Computed values

PtNi3Ge4 in Pm / DFT-PBE / density of states within about 0.2 eV of the Fermi level: 0.342 states/eV per atom / shear modulus (Hill average): 60.06 GPa / Young's modulus (Hill average): 157.0 GPa
cubic NiFeCr₄S₈ in F4̄3m / DFT-PBEsol (remark: not the ground state) / formation energy: -0.62 eV per atom
hexagonal CeZn₅ in P6/mmm / DFT-PBEsol / lattice constant a: 5.262 Å / lattice constant c: 4.180 Å / density: 7.737 g/cm³ / mean distance to the nearest neighbour: 2.659 Å / shortest distance from Ce to its first shell of neighbours: 3.038 Å / longest distance from Ce to its first shell of neighbours: 3.360 Å; vs experiment: a = 5.416, c = 4.265 Å (diffraction)
SnSeTe, 2D slab, ε_biax = +3.6% in plane / DFT (LDA) / calculated band gap: 0.00 eV
orthorhombic ZrNb₇N₈ in Pmmm / DFT-PBEsol / formation energy: -1.31 eV per atom
rhombohedral CdHg₄S₅ in R3m / Stillinger-Weber (force field) / volume: 25.1 Å³ per atom
trigonal TiV₂MoN₄ in P3m1, ordered, space group P3m1, 9% unlike pairs / DFT-PBEsol / volume: 9.0 Å³ per atom
monoclinic Zn₂PbBi in Pm / PW91 / density of states within about 0.2 eV of the Fermi level: 0.414 states/eV per atom / mean Fermi velocity: 9.374 10⁵ m/s
rhombohedral Ba₂SrWO₆ in R3̄, -0.5% uniaxial deformation along [0001] / DFT-r2SCAN / volume: 15.9 Å³ per atom
Mo₂SSe₃, 2D slab, uniaxial Δa/a0 = -3%, with a the shortest lattice vector / DFT-PBE / calculated smallest direct gap: 1.530 eV
monoclinic HfSiO₄ in P2₁, (001) in-plane biaxial strain of -1% / B3LYP+D3(BJ) / calculated smallest direct gap: 6.566 eV
orthorhombic MgZnSiO₄ in I2₁2₁2₁, [010], [100] shear strain component = +3% / SevenNet-l3i5 (machine-learned potential) / energy relative to the unstrained cell: 2.099 meV/atom / shear stress: 1.907 GPa
cubic FeAg₃ in Pm3̄m / r2SCAN+rVV10 (remark: not the ground state; doubtful: it includes the strain energy of another functional's geometry) / formation energy: 0.37 eV per atom
tetragonal CaTi₂Sn₂ in P4/nmm / DFT-PBE (remark: doubtful) / magnetic moment: 0.50 μB per atom
orthorhombic Sc₂PbHfO₆ in Pmn2₁ / DFT-PBE / electron effective mass: 2.80 electron masses
VMn2Sn in Fm-3m / DFT-PBEsol / volume: 13.1 Å³ per atom
orthorhombic Ca₄VNbO₈ in Cmmm / PBE+U / formation energy: -3.14 eV per atom
tetragonal Ca₂SnGeF₈ in P4mm / DFT-HSE06 / calculated smallest direct gap: 4.798 eV
TaMo4CN4 in P-6m2 / DFT-PBE / calculated band gap: 0.00 eV
orthorhombic In₂Ga₃As₅ in Imm2, (001) in-plane biaxial strain of -2.4% / DFT-PBE / volume: 25.3 Å³ per atom
VReS₄, 2D slab / DFT-PBEsol / electron affinity: 4.37 eV
tetragonal CuNiNbO₄ in P4₁22 / PBE+U / lattice constant a: 6.199 Å / lattice constant c: 9.306 Å
Nb2C in P-3m1 / DFT-PBE / density of states within about 0.2 eV of the Fermi level: 0.461 states/eV per atom
rhombohedral InGaO₂ in R3m / PW91 / volume: 17.3 Å³ per atom